CHGNet 0.3.0+D3(BJ) (machine-learned potential) run on AgCoO2 (R-3m), +1.5% uniaxial strain along [0001] finished: cell volume per atom = 11.1 Å3/atom
PET-OMat-S (machine-learned potential) run on AlAuCu2 (Fm-3m), pressure: 7.5 GPa finished: cell volume per atom = 13.4 Å3/atom
RPBE run on Ta2N (P63/mmc) (remark: doubtful: it includes the strain energy of another functional's geometry) finished: heat of formation = -0.69 eV atom⁻¹; vs experiment: Ta2N (phase not stated): formation enthalpy -65.2 kcal/mol (298 K)
PBE run on cubic perovskite AlLaO3, uniaxial strain ∥ [110]: -1.5% finished: average electron effective mass = 0.56 m_0
PBE run on TaSbO5 (I4mm) finished: lowest optical phonon frequency at Γ (imaginary shown as negative) = -151.4 1/cm
PBEsol run on InAlSb2 (P3m1) finished: heat of formation = -0.07 eV atom⁻¹
PBE run on ordered CoGe0.25Si0.75 (R3), (0001)-plane biaxial strain: +1%, cell clamped out of plane finished: E_strain = 3.008 meV atom⁻¹, average in-plane stress (σ_xx + σ_yy)/2 (tensile > 0) = 4.501 GPa
PBEsol run on B4N3P (Cm), under biaxial strain of -0.75% in the (001) plane finished: calculated band gap E_g = 0.91 eV
r²SCAN run on GePb3C3Sn (P3m1) (remark: doubtful: it includes the strain energy of another functional's geometry) finished: heat of formation = 1.12 eV atom⁻¹
PET-MAD-S 1.6 (machine-learned potential) run on Pb2SSe (R-3m), +0.75% biaxial strain in the (0001) plane finished: cell volume per atom = 28.3 Å3/atom
SevenNet-l3i5 (machine-learned potential) run on PdMn (R-3m) (remark: not the ground state) finished: cell volume per atom = 13.2 Å3/atom; vs experiment: PdMn (P4/mmm): volume 14.84 Å³/atom (diffraction)
r2SCAN+rVV10 run on ordered GaSe0.5S0.5 (P-6m2), under biaxial strain of -3.6% in the (0001) plane finished: cell volume per atom = 21.8 Å3/atom